DFT results

At the PET-OMat-S (machine-learned potential) level, Rh2CrCa in P4/mmm, #123 shows a volume of 16.5 Å³/atom. At the PET-OMat-S (machine-learned potential) level, AlCu in R-3m, #166 shows a volume of 13.6 Å³/atom. In experiments on AlCu (C2/m), the volume is 14.03 Å³/atom (diffraction). At the r²SCAN level, Ta3TiB4 in Pmm2, #25 shows a volume of 11.1 Å³/atom. At the r²SCAN level, stannite CdCu2SiTe4 in I-42m, #121 (-1.5% biaxial strain parallel to (100)) shows a volume of 27.7 Å³/atom. According to r2SCAN+D3(BJ), C12H10Cl2HgN2O4 in P-1, #2 (at a pressure of 2 GPa) has a volume of 10.0 Å³/atom. Measurements on C12H10Cl2HgN2O4 (P-1) at ambient pressure find a volume of 11.63 Å³/atom (298 K, diffraction). According to HSE06, Sc6GeTe4S in C2/m has a volume of 23.3 Å³/atom. According to HSE06, TiGeO4 in I-4, #82 (+0.75% biaxial strain parallel to (001)) has a volume of 21.6 Å³/atom. According to PBEsol, PbBi2SnO6 in R3, #146 has a volume of 15.8 Å³/atom.